Simulation summary

At the DFT-r2SCAN level, VCaO2 (R-3m) shows a ΔH_f of -2.72 eV atom⁻¹.
According to a Pourbaix diagram (r2SCAN+rVV10, with tabulated energies of ions and oxides), rhombohedral Bi2Se3 has a maximum percentage of non-O, non-H atoms lost to dissolution or gas evolution at pH 7 from −0.7 to 0.7 V of 60 %, a volume of O-bearing solid corrosion products normalised to the parent volume where the parent is least stable in the −0.7 to 0.7 V window at pH 7 of 0.0 and a largest thermodynamic driving force for aqueous decomposition at pH 7 over the −0.7 to 0.7 V potential window of 0.81 eV atom⁻¹.
At the DFT-r2SCAN level, Mn5Ni2Mg5O7 (P4/mmm) (remark: the magnetic order is undecided) shows a maximum local magnetic moment of 3.98 μ_B, a magnetic polarization J of 0.27 T, an absolute spin polarisation at the Fermi level of 35 % and an energy change from FM to the most stable non-FM ordering of -94 meV per magnetic atom.
According to r2SCAN+U, hexagonal InMnO3 (P63cm) has a volume of 11.6 Å³/atom.
At the DFT-r2SCAN level, NiMo4B3 (I4/mcm) shows a bulk elastic modulus of 310 GPa.
According to r2SCAN+rVV10, Tl4ZnTe3 (Iba2) has a volume of 32.2 Å³/atom.
At the DFT-r2SCAN level, FeNi2Pt (P4/mmm) shows a self-consistent anisotropy field B_a at the r2SCAN level of 3.1 T, a magnetic hardness parameter κ (self-consistent r2SCAN) of 1.13, a self-consistent r2SCAN energy-product limit of 307 kJ/m³ and a magnetization μ_0M (r2SCAN) of 1.24 T.
At the DFT-PBE level, EuRbF3 (Pnma) shows a density of 4.62 g/cm^3, a ΔE vs. competing phases of 13 meV per atom, a cohesive energy of 4.54 eV atom⁻¹ and a density of states at the Fermi energy of 0.43 per eV per atom.
According to the Bethe-Salpeter equation (on r2SCAN's bands), MgTlPS4 (I222) (gap: HSE06) has a S_1 exciton binding energy (BSE) of 0.724 eV, an E(first bright exciton) − E(S_1) of 422 meV, a total oscillator strength per unit volume of the lowest-energy bright exciton of 0.49 per nm³, a polarization-maximized oscillator strength of the lowest bright excitonic transition of 1.5 per nm³ and an E(S_1) − E(T_1) of 285.5 meV.
According to DFT-r2SCAN, MgIrGa (I4mm) has a volume of 15.1 Å³/atom.
At the r2SCAN+rVV10 level, PbHgF4 (I41/amd) shows a density of 8.69 g/cm^3, a ΔE vs. competing phases of 5 meV per atom and a cohesive energy of 3.35 eV atom⁻¹.
At the DFT-r2SCAN level, ThBi3O4F5 (P21/m) shows a ΔE vs. competing phases of 26 meV per atom.
At the DFT-HSE06 level, PdTeBrCl (P-1) shows a theoretical energy gap of 1.48 eV.
According to r2SCAN+rVV10, KNi4Te4 (I4/mmm) has a density of 6.50 g/cm^3, a ΔE vs. competing phases of 51 meV per atom, a cohesive energy of 3.71 eV atom⁻¹ and a density of states at the Fermi energy of 0.55 per eV per atom.
According to r2SCAN+U, Cs2MnTeO6 (P-6m2) has a maximum local magnetic moment of 2.55 μ_B, a magnetic polarization J of 0.00 T and an energy change from FM to the most stable non-FM ordering of -103 meV per magnetic atom.
At the DFT-PBE level, La4O4SeS (C2/m) shows a density of 5.93 g/cm^3 and a cohesive energy of 6.63 eV atom⁻¹.
At the DFT-r2SCAN level, SrNi2AsP (P4/nmm) shows a ΔH_f of -0.79 eV atom⁻¹.
According to r2SCAN+U, FeO2H (P212121) has a theoretical smallest direct band-gap energy E_g,dir of 3.48 eV.
At the DFT-r2SCAN level, IrFe2O6 (P42/mnm) shows a density of 7.28 g/cm^3, a cohesive energy of 4.97 eV atom⁻¹ and a density of states at the Fermi energy of 0.29 per eV per atom.
At the DFT-r2SCAN level, ReMg4N5 (I-4) shows a density of 4.50 g/cm^3, a ΔE vs. competing phases of -37 meV per atom and a cohesive energy of 4.64 eV atom⁻¹.
At the r2SCAN+rVV10 level, Bi2Ba4O (I-42d) shows a net spin moment of 0.00 μ_B/atom.
According to DFT-PBE, BeIr2CeSi (P4/nmm) has a volume of 16.3 Å³/atom.
According to r2SCAN+U, UCrO6 (C2/c) has a net spin moment of 0.00 μ_B/atom.
At the r2SCAN disordered spins, mean field level, CrO (P42/mmc) (transition: Néel) shows a molecular-field Néel point from a spin-disorder calculation of 1105 K.